First-principles data

cubic Li3Bi [Fm-3m], -2.25% uniaxial strain along [111], other dimensions held by r2SCAN → calculated minimum direct energy gap 1.574 eV
rhombohedral GeSe [R3m] by rev-vdW-DF2 → density ρ 5.449 g/cm^3, average nearest-neighbor distance 2.674 Å, length of lattice vector a 3.961 Å, unit-cell parameter c 10.20 Å, shortest interatomic distance involving Ge 2.674 Å [experiment: c = 10.01 Å (powder XRD); GeSe (orthorhombic, Pnma): density = 5.52 g/cm³]
Sb₂OSeTe [R3m] by r2SCAN+rVV10 (remark: doubtful: it includes the strain energy of another functional's geometry) → E_f -0.37 eV/atom
NbWS₄, atomically thin sheet, in-plane εxx = εyy = +1.2% by AM05 → vacuum work function 5.99 eV
hexagonal BN, -2.4% (0001) biaxial strain by PBE → calculated minimum direct energy gap 3.785 eV [experiment: BN (hexagonal (layered), P63/mmc): smallest direct gap = 6.42 eV (film, 300 K, photocurrent excitation spectroscopy)]
Pb₂ScTaO₆ [Amm2] by r2SCAN → lowest q = 0 optical phonon frequency ν_opt (minus sign if imaginary) 45.84 1/cm
ordered CdS₀.₅Se₀.₅ [P3m1], uniaxial [0001] strain of +1.5%, laterally clamped by Stillinger-Weber (force field) → strain energy 2.019 meV per atom, axial stress under uniaxial loading (tensile positive) 1.633 GPa
HfC [P63mc] by PBE → atomic volume 15.7 Å³ per atom